Sr2Au4Al3Ge (P-4m2), substitutional Si impurity at the Ge site (SiGe), 1 of 4 replaced by r2SCAN -> ΔE_sub 0.04 eV
NpRh3 (R-3m) by MACE-MPA-0 (machine-learned potential) -> cell volume per atom 16.3 A^3/atom [measured: NpRh3 (Pm-3m): volume 16.41 Å³/atom (diffraction)]
SrMoO4(100) slab (Cmcm), 7.6 Å thin film by HSE12 (remark: doubtful: it includes the strain energy of another functional's geometry) -> surface energy 0.22 J m-2
In2Ga4As5Sb (Pm), neutral As monovacancy (VAs) (site 4 of 5), 48-atom cell, chemical potentials of the pure elements by HSE06 (remark: doubtful: it includes the strain energy of another functional's geometry) -> formation energy 2.96 eV
AgCuGa2Se4 (I-4) by HSE06 -> Hill-averaged shear modulus GH 24.65 GPa, polycrystalline Young's modulus (Hill) 65.00 GPa, c11 81.05 GPa, c12 48.02 GPa, c13 49.95 GPa, c33 79.60 GPa
Hf3TaS2Se6 (P2/m) by rVV10 -> calculated band-gap energy 0.00 eV
ZrRhCuIn(110) slab (F-43m), 11.3 Å thin film by r2SCAN -> mean density of states in a window of roughly ±0.2 eV centred on EF 0.619 states/eV per atom
Cs2HgSnTe4 (I-42m), substitutional Au impurity at the Hg site (AuHg), 1 of 4 replaced by PBEsol -> ΔE_sub 1.03 eV
Zr2Ta3Ge4(100) slab (P2_1/c), 13.0 Å thin film by HSE06 -> calculated band-gap energy 0.00 eV
Chevrel-phase Mo3Te4, substitutional I impurity at the Te site (ITe) (3-fold site), 1 of 16 replaced by r2SCAN+SOC -> ΔE_sub -0.35 eV
orthorhombic antiperovskite Ba3GeO(100) slab, 3.8 Å thin film by r2SCAN -> surface energy 0.54 J m-2
Mo6BiSe8 (R-3), substitutional Ti impurity at the Mo site (TiMo), 1 of 12 replaced by PBEsol -> ΔE_sub -0.77 eV
Ti2Pt2SSe7 (P3m1), substitutional Sb impurity at the Se site (SbSe) (site 6 of 7), 1 of 21 replaced by r2SCAN+D3(BJ) -> ΔE_sub 1.86 eV
Pb2TiRuO6 (Pm) by HSE06+D3 -> mean bond length at the Ru site for 6-fold coordination 1.996 angstrom, mean bond length at the Ti site for 6-fold coordination 1.995 angstrom
HfVZrCrN4 (Pmm2) by PET-OMat-S (machine-learned potential) -> cell volume per atom 10.5 A^3/atom
GaAlAsSb (Pmc2_1) by HSE06 -> cell volume per atom 25.9 A^3/atom